Calculated properties

Compound	Symmetry	Functional	Volume [Å³ per atom]	experimental value
CoRb2H5	No. 42	r2SCAN meta-GGA	19	-
CsTlSe2	I-4m2	HSEsol	33	-
Sc2Co3Al	R32	r2SCAN meta-GGA	15	-
CrBe2O4F2	No. 157	r²SCAN+rVV10	10	-
Cr3Li4F12	No. 5	r²SCAN+U	10	-
Pa2O4S	R-3m	r2SCAN meta-GGA	15	-
As3OS5I	P-1	r²SCAN+D4	28	-
CsMnCl3 (cesium manganese trichloride)	No. 194	r²SCAN+U+rVV10	28	CsMnCl3 (R3m): volume 28.11 Å³/atom (diffraction)
PtBaNaF	No. 129	HSE06 hybrid DFT	24	-
cubic perovskite MgAgF3	No. 221	HSE06 hybrid DFT	12	-
BrF (bromine monofluoride)	No. 1	r²SCAN+rVV10	22	-
La8Se7	No. 225	r2SCAN meta-GGA	30	-
LiTa2NSe2	R-3m	r2SCAN meta-GGA	15	-
NiO	Fm-3m	r2SCAN meta-GGA	9	volume 9.12 Å³/atom (diffraction)
CuNiMn2As2	No. 31	r2SCAN meta-GGA	14	-
Fe2OCl4	P-1	r2SCAN meta-GGA	26	-